Simulation summary

Compound & Symmetry & System & Theory & Result & experimental value \\
\hline
CdHgZn4Se6 & P3m1 & - & HSE06 & calculated E$_{gap}$ 1.15 eV & - \\
BaSrS$_2$O$_8$ & P-3m1 & - & HSE06 & calculated min. direct gap 6.808 eV & - \\
intermetallic Au$_2$Pb & Fm-3m & - & BLYP & mean atomic volume 28.6 A^3/atom & Au2Pb (Fd-3m): volume 20.75 Å³/atom (diffraction) \\
SrMnSn & P4/nmm & at 0.5 GPa & r²SCAN & net magnetic moment μ 0.00 Bohr magnetons per atom & - \\